First-principles data

We ran PBEsol on zinc-blende CdSe [F-43m] and found that its volume is 28.2 Å^3/atom. As measured, CdSe (P63mc) has a volume of 28.05 Å³/atom (diffraction).
We ran PBE on rhombohedral NiCo₂Ru₂Si₁₀ [R3m, rhombohedral] (-1.5% uniaxial strain parallel to [0001]) and found that its volume is 13.7 Å^3/atom.
We ran PBEsol on Cr2AlTaSe6 [R3] and found that its volume is 19.6 Å^3/atom.
We ran PBEsol on tetragonal VTa₃O₁₀ [P4mm, tetragonal] and found that its volume is 17.9 Å^3/atom.
We ran GFN1-xTB (tight binding) on trigonal ordered Si₀.₅Ge₀.₂₅Sn₀.₂₅ [P3m1, trigonal] ((0001) plane strained biaxially by +1%) and found that its volume is 25.4 Å^3/atom.
When rock-salt ScN [Fm-3m] is calculated with PBE, the volume is 11.5 Å^3/atom. As measured, it has a volume of 10.94 Å³/atom (diffraction).
When tetragonal PbHfBa₂O₆ [P4/mmm, tetragonal] (at 2.5 gigapascals) is calculated with PBEsol, the volume is 14.7 Å^3/atom.
We ran PBEsol on trigonal Na₆S₅O [P31m, trigonal] ((0001) plane strained biaxially by +2.4%) and found that its volume is 21.7 Å^3/atom.
We ran PBE on cubic caesium aluminate [Fd3̄m, cubic] and found that its volume is 17.3 Å^3/atom. Experimentally, it has a volume of 16.60 Å³/atom (diffraction).
We ran PBE+D3(BJ) on rock salt lanthanum monoarsenide [Fm3̄m, cubic] ((001) plane strained biaxially by -3.6%) and found that its volume is 27.0 Å^3/atom. In experiments on unstrained LaAs (Fm-3m), the volume is 29.09 Å³/atom (diffraction).
When Pb6O [P-31c] is calculated with PBEsol, the volume is 26.4 Å^3/atom.
We ran LDA on cubic barium zirconium oxide [Pm3̄m, cubic] and found that its volume is 14.3 Å^3/atom. Experimentally, it has a volume of 14.73 Å³/atom (diffraction).
We ran PBE on zinc-blende GaAs [F-43m] and found that its volume is 23.7 Å^3/atom. Experiment gives it a volume of 22.59 Å³/atom (diffraction).
When trigonal LuScO₃ [P3m1, trigonal] (-3% uniaxial strain parallel to [11̄00]) is calculated with PET-OMat-S (machine-learned potential), the volume is 12.1 Å^3/atom.
We ran PBE on tetragonal SrLi₄Se₂Br₂ [P4/mmm, tetragonal] (+0.75% uniaxial strain parallel to [110]) and found that its volume is 26.2 Å^3/atom.
We ran WC on hexagonal ordered Mg₀.₅Zn₀.₅O [P6̄m2, hexagonal] ((101̄0) plane strained biaxially by -1%) and found that its volume is 11.1 Å^3/atom.
When GaInO₃ II is calculated with MACE-MPA-0 (machine-learned potential), the volume is 12.0 Å^3/atom. Experiment gives it a volume of 11.42 Å³/atom (diffraction).
When cubic FeNaCs₂F₆ [Fm3̄m, cubic] ((001) plane strained biaxially by -4.5%) is calculated with PBEsol, the volume is 15.8 Å^3/atom. Experiment gives unstrained FeNaCs2F6 (Fm-3m) a volume of 16.68 Å³/atom (diffraction).
When orthorhombic MoW₂O₉ [Cmmm, orthorhombic] (-1.6% uniaxial strain parallel to [001]) is calculated with PET-MAD-S 1.6 (machine-learned potential), the volume is 14.7 Å^3/atom.
We ran LDA on rhombohedral ZnNiLa₂O₆ [R3̄, rhombohedral] (+1.5% uniaxial strain parallel to [0001]) and found that its volume is 11.1 Å^3/atom.
When wurtzite HgS [P63mc] is calculated with rev-vdW-DF2, the volume is 26.4 Å^3/atom. Experimentally, HgS (F-43m) has a volume of 25.05 Å³/atom (diffraction).
We ran r2SCAN on trigonal ordered In₀.₅Ga₀.₅N [P3m1, trigonal] and found that its volume is 13.5 Å^3/atom.
We ran PET-OMat-S (machine-learned potential) on cubic ordered Ta₃Sn₀.₅Ge₀.₅ [Pm3̄, cubic] ((001) plane strained biaxially by +0.5%) and found that its volume is 18.2 Å^3/atom.
We ran PET-OMat-S (machine-learned potential) on orthorhombic carborundum [I2₁2₁2₁, orthorhombic] and found that its volume is 11.2 Å^3/atom. In the lab, SiC (R3m) shows a volume of 10.35 Å³/atom (diffraction).
When tetragonal TiSi₃O₈ [P4̄m2, tetragonal] is calculated with PBEsol, the volume is 18.7 Å^3/atom.
We ran PET-OMAD-S (machine-learned potential) on orthorhombic Hf₂BiKO₆ [Amm2, orthorhombic] (at 15 gigapascals) and found that its volume is 12.8 Å^3/atom.
When monoclinic SnHf₃O₈ [P2/m, monoclinic] (at 3 gigapascals) is calculated with PBE, the volume is 12.5 Å^3/atom.
We ran r2SCAN on MgZnW2O6 [R3] and found that its volume is 10.6 Å^3/atom.
When Co3Cu3Sn2 [Pmm2] (-1.5% uniaxial strain along [010]) is calculated with MACE-MPA-0 (machine-learned potential), the volume is 13.4 Å^3/atom.
We ran PBE on In8P7As [R3] and found that its volume is 24.4 Å^3/atom.
When cadmium(II) telluride ((001) plane strained biaxially by +1.2%) is calculated with PBE+D3(BJ), the volume is 35.1 Å^3/atom. As measured, unstrained CdTe (F-43m) has a volume of 34.01 Å³/atom (diffraction).
We ran PBEsol on TaNi3 [Pmmn] and found that its volume is 11.9 Å^3/atom. Measurements on it find a volume of 12.22 Å³/atom (diffraction).